triclinic NaMnO2 (No. 2); HSEsol; calculated max. energy gap near E_F 3.761 eV; calculated ε(lowest unoccupied) − ε(highest occupied) 3.761 eV; highest spin moment of any atom 3.705 μ_B; vs lab value: ordered moment 2.92 μB (for Mn, neutron powder diffraction)
orthorhombic Zn2Ni2TiSiO8 (No. 44); PBEsol; ΔE_f -1.83 eV per atom
monoclinic CaCdBr4 (No. 12); LDA (VWN); calculated bandgap 2.77 eV
trigonal BiAlS3 (No. 156), 2D slab, 2L; MACE-MPA-0+D3(BJ) (machine-learned potential); cleavage energy E_cl 0.30 J m-2
rhombohedral TlNaF2 (No. 166), substitutional Pb on the Na site (PbNa), site fraction 1/7; PBEsol+U; calculated max. energy gap near E_F 2.215 eV; calculated ε(lowest unoccupied) − ε(highest occupied) 0.000 eV
Hf6NiSb2 (P31m); PBE; electronic DOS in a window of about ±0.4 eV centered on the Fermi energy 0.641 states/eV per atom
zinc-blende GaN (F-43m), (110) surface, 4.8 Å film; vdW-DF-cx; E_vac − E_VBM 5.67 eV; vs lab value: GaN (P63mc): ionisation energy 7.5 eV (p-type; sum of electron affinity and band gap)
triclinic Cd3Zn5S4Se4 (No. 1), neutral Cd vacancy (VCd) (site 3 of 3), 32 atoms per supercell, pure elements as reference; MACE-MPA-0 (machine-learned potential); formation energy 2.41 eV
triclinic Hf3ZrO8 (No. 1), substitutional N on the O site (NO) (site 8 of 8), site fraction 1/16; PBE; substitution energy E_sub 5.21 eV
W2Mo2Se3STe4, 2D slab; PBE; average electron effective mass 0.66 m0
Zn3S2Se (P3m1), (11-20) surface, 5.8 Å film; PBE+D3(BJ); electron affinity 3.59 eV
hexagonal TaGe2 (No. 180), (0001) slab, 9.1 Å thick film; CHGNet 0.3.0 (machine-learned potential); surface energy 0.74 J m-2
θ-Al2O3 (C2/m), (100) surface, 11.6 Å film; HSE06; calculated direct band gap 6.224 eV; vs lab value: bulk Al2O3 (α, R-3c): band gap 8.8 eV (300 K)
SrAg2Au3 (Cmmm); PBE; calculated bandgap 0.00 eV
orthorhombic FeCoNi (No. 44), (010) slab, 8.8 Å thick film; PBEsol; surface energy 2.82 J m-2
cubic SnS2 (No. 227); WC; calculated bandgap 1.10 eV; vs lab value: SnS2 (P-3m1): band gap 2.28 eV (single crystal, 300 K, indirect, XPS and IPES)